Na2Cd(SeO4)2·2H2O (P21/c): theory against experiment

### Volume
| source | value | notes |
|---|---|---|
| DFT (r2SCAN) | 11.6 Å³/atom | calculated |
| expt. | 11.71 Å³/atom | diffraction |